| Formula | Symmetry | System | Theory | Remark | Result | experiment |
|---|---|---|---|---|---|---|
| CoPdAs | Pnma, no. 62 | - | PBEsol | - | transverse sound velocity v$_{t}$ of the polycrystalline aggregate 2.491 km s⁻¹; Debye temperature derived from elastic moduli 353.2 K | - |
| ordered YTa$_{0.5}$Nb$_{0.5}$Sn | P$\bar{4}$m2, no. 115 | - | r2SCAN | - | volume 23.9 Å³ per atom | - |
| A15 Nb$_{3}$Au | - | under uniaxial strain of +0.75% in the [001] direction | optB88-vdW | - | calculated band gap 0.00 eV | unstrained Nb3Au (Pm-3n): band gap = 0 eV (a metal, no gap) |
| ordered AlSb$_{0.8}$As$_{0.2}$ | R$\bar{3}$m, no. 166 | - | PBEsol | - | formation enthalpy -0.02 eV per atom | - |
| Ni$_{8}$As$_{2}$P | C2/m, no. 12 | - | MACE-MPA-0 (machine-learned potential) | - | compression modulus 180 GPa | - |
| LaBiAl$_{2}$O$_{6}$ | P4/mmm, no. 123 | - | evGW@r2SCAN | - | calculated band gap 4.70 eV | - |
| Hf$_{6}$Al$_{2}$O | P$\bar{3}$m1, no. 164 | - | r2SCAN | - | formation enthalpy -0.83 eV per atom | - |
| MnFe$_{5}$Ni$_{6}$ | Cmmm, no. 65 | - | SevenNet-0 (machine-learned potential) | - | volume 11.3 Å³ per atom | - |
| 6R-tantalum diselenide | - | biaxial ε$_{∥}$ = -1%, (0001) plane | r2SCAN+D3(BJ) | - | out-of-plane strain ε$_{⊥}$ for the (0001) orientation 0.410 % | - |
| Cd$_{3}$Zn$_{4}$Te$_{7}$ | Cm, no. 8 | - | SevenNet-l3i5 (machine-learned potential) | without LO-TO splitting | highest optical phonon frequency at Γ 175 cm^-1 | - |
| Sr$_{3}$Bi$_{2}$Se$_{4}$Te$_{2}$ | R$\bar{3}$m, no. 166 | - | HSE06+D3(BJ) | - | formation enthalpy -1.43 eV per atom | - |
| SrFeCr$_{2}$O$_{8}$ | P$\bar{3}$m1, no. 164 | - | PET-OMat-S (machine-learned potential) | - | volume 15.2 Å³ per atom | - |